First-principles data

crystal & space group & case & method & remark & result & measured \\
\hline
IrSnO4 & Cmmm & +2% (100) biaxial strain & PBE & - & magnetic moment 0.09 μB per atom & - \\
tin monoxide & - & 2D form, biaxial in-plane strain ε = -0.8% & PBEsol & - & theoretical band gap 2.39 eV & - \\
Pb2BiNbO6 & Pmm2 & - & PBE & doubtful & hole mass (harmonic mean over directions) 1.421 m_e & - \\
cubic ZrO2 & Fm-3m & at 3 GPa & RPBE & - & electron effective mass 0.79 electron masses & - \\
HfSi2O6 & C2 & - & HSE06 & - & theoretical band gap 6.72 eV & - \\
SnGe4 & R3m & - & GFN1-xTB (tight binding) & - & volume 25.9 Å³ per atom & - \\
Hg2STe & R3m & on the lattice of Cd2STe & LDA & - & elastic constant C33 89.79 GPa; elastic constant C44 9.50 GPa; Poisson's ratio (Hill average) 0.399; longitudinal speed of sound in a polycrystal 3.006 km/s; transverse speed of sound in a polycrystal 1.232 km/s; elastic Debye temperature 135.5 K & - \\
fluorite-type barium fluoride & - & - & GW (G0W0 from PBE) & - & theoretical band gap 9.45 eV & band gap = 10.5 eV \\
titanium diselenide & - & 2D form & PBE & doubtful & density of states within about 0.2 eV of the Fermi level 0.242 states/eV per atom & - \\
TiVSiGe & Pmm2 & - & PBE & - & density of states within about 0.2 eV of the Fermi level 0.661 states/eV per atom & - \\
zinc-blende SiGe & F-43m & - & PBEsol & - & shear modulus (Hill average) 55.37 GPa; Young's modulus (Hill average) 135.3 GPa; elastic constant C11 136.0 GPa; elastic constant C12 53.58 GPa; elastic constant C44 67.49 GPa & - \\
Ba2BiTaO6 & Pmm2 & +3% (001) biaxial strain & PBE & - & energy relative to the unstrained cell 7.058 meV/atom; mean in-plane stress, positive in tension 2.007 GPa & - \\
In3AlSb2Bi2 & Cm & - & PBEsol & - & volume 34.7 Å³ per atom & - \\
Cs2CoSe2 & Ibam & +0.8% (100) biaxial strain & PET-OMat-S (machine-learned potential) & not the ground state & energy relative to the unstrained cell 0.517 meV/atom; mean in-plane stress, positive in tension 0.277 GPa & - \\
PbGa4 & P4/nbm & - & MACE-MPA-0 (machine-learned potential) & - & volume 22.8 Å³ per atom & - \\
Al7P2As5 & R3m & - & PBE & - & hole mass (harmonic mean over directions) 0.273 m_e; shear modulus (Hill average) 41.79 GPa; Young's modulus (Hill average) 104.9 GPa; elastic constant C11 134.8 GPa; elastic constant C12 43.86 GPa & - \\
MoCr2Si6 & C222 & - & PBE & - & volume 12.5 Å³ per atom & - \\
SiSn & Imm2 & -1.2% (001) biaxial strain & PBEsol & - & lattice constant a 4.144 Å; lattice constant b 4.196 Å; lattice constant c 18.18 Å; density 4.625 g/cm³; mean distance to the nearest neighbour 2.522 Å; shortest distance from Sn to its first shell of neighbours 2.571 Å & - \\
Li3LaBi2 & P-3m1 & +1% (0001) biaxial strain & PBE+D3(BJ) & - & energy relative to the unstrained cell 1.401 meV/atom; mean in-plane stress, positive in tension 0.939 GPa & - \\
Sr3O2Se & P-3m1 & - & AM05 & - & electron effective mass 0.45 electron masses & - \\
zinc-blende hafnium carbide & - & - & PBEsol & - & theoretical smallest direct gap 0.185 eV & - \\
Ba2SrPbO & P4/mmm & +1.2% biaxial strain in the (001) plane & PBE & without LO-TO splitting & highest zone-center phonon 178 cm⁻¹ & - \\
Sb4S2TeSeI4 & Pm & +3.6% shear, axes [010] and [100] & PBE+D4 & - & theoretical band gap 1.08 eV & - \\
GaAlAsSb & R3m & pressurized to 1 GPa & PBE & - & change in volume -1.719 % & - \\
PHF2 & P212121 & - & vdW-DF-cx & - & hole mass (harmonic mean over directions) 1.046 m_e & - \\
ZrCrN2 & P-6m2 & with the lattice vectors of ZrWN2 & MS2 & - & theoretical band gap 0.00 eV & - \\
Na2In2GeS6 & Cc & - & PET-MAD-S 1.6 (machine-learned potential) & - & volume 25.6 Å³ per atom & volume = 25.07 Å³/atom (293 K, diffraction) \\
MgZnF4 & I4_1/amd & pressurized to 5 GPa & PET-OMat-S (machine-learned potential) & - & volume 10.3 Å³ per atom & - \\
AuZnP3 & C2/m & uniaxially strained by -1.5% along [100] & SevenNet-0 (machine-learned potential) & - & volume 18.9 Å³ per atom & - \\
BaSrFeBiO6 & F-43m & +1.2% (001) biaxial strain & LDA & not the ground state; doubtful & density of states within about 0.2 eV of the Fermi level 0.099 states/eV per atom; spin polarisation near the Fermi level -79.09 % & - \\
Rb2CaH2Cl2 & P4/mmm & with the lattice vectors of K2CaH2Cl2 & LDA & doubtful & hole mass (harmonic mean over directions) 1.671 m_e & - \\
GeSnSSe3 & - & sheet, on the lattice of TiSnSSe3 & PBEsol & doubtful & work function 5.47 eV & - \\